{"formula": "UBrCl2", "sg": "Cmcm", "xc": "r²SCAN+rVV10", "CBM effective mass [m_e]": 1.20}
{"formula": "Mn4FeGe3 (manganese iron germanide)", "sg": "P-31m, trigonal", "xc": "r²SCAN", "calculated bandgap [eV]": 0.0}
{"formula": "intermetallic V2WAl", "sg": "P4/mmm, tetragonal", "xc": "r²SCAN", "interband imaginary permittivity ε″ at 0.5 eV": 49, "interband imaginary permittivity ε″ at 0.75 eV": 41, "interband imaginary permittivity ε″ at 1 eV": 38, "interband imaginary permittivity ε″ at 1.25 eV": 31, "interband imaginary permittivity ε″ at 1.5 eV": 27, "interband imaginary permittivity ε″ at 2 eV": 27}
{"formula": "wolframite-type FeVO4", "sg": "P2/c, monoclinic", "experiment": "FeVO4 (P-1): ordered moment 4.51 μB (for Fe, the largest of three sites, along the ellipse's major axis, at 2 K, by neutron diffraction)", "xc": "r²SCAN+U", "largest on-site spin moment (sphere-integrated) [μ_B]": 3.90}
{"formula": "CuPtS2", "sg": "Pmna", "xc": "r²SCAN", "shear modulus G [GPa]": 23.2, "tensile modulus [GPa]": 64.7, "Poisson's ratio σ": 0.40, "ρ_calc [g/cm^3]": 7.33, "incompressibility K [GPa]": 98.6, "elastic anisotropy index Aᵁ": 4.4}
{"formula": "Ag3Te2Se4", "sg": "C2/m, monoclinic", "xc": "r²SCAN+rVV10", "average Bader volume per Ag atom [Å³]": 19.4, "average Bader volume per Te atom [Å³]": 31.3, "average Bader volume per Se atom [Å³]": 26.0}
{"formula": "EuCu4P3 (europium copper phosphide)", "sg": "P4/mmm, tetragonal", "xc": "r²SCAN", "mean atoms-in-molecules (AIM) charge on Eu [e]": 1.37, "mean atoms-in-molecules (AIM) charge on Cu [e]": 0.26, "mean atoms-in-molecules (AIM) charge on P [e]": -0.80}
{"formula": "RbAg2Br3 (rubidium silver bromide)", "sg": "Cmcm, orthorhombic", "xc": "r²SCAN+rVV10", "shortest Ag–Br distance [Å]": 2.65, "shortest Rb–Br distance [Å]": 3.56}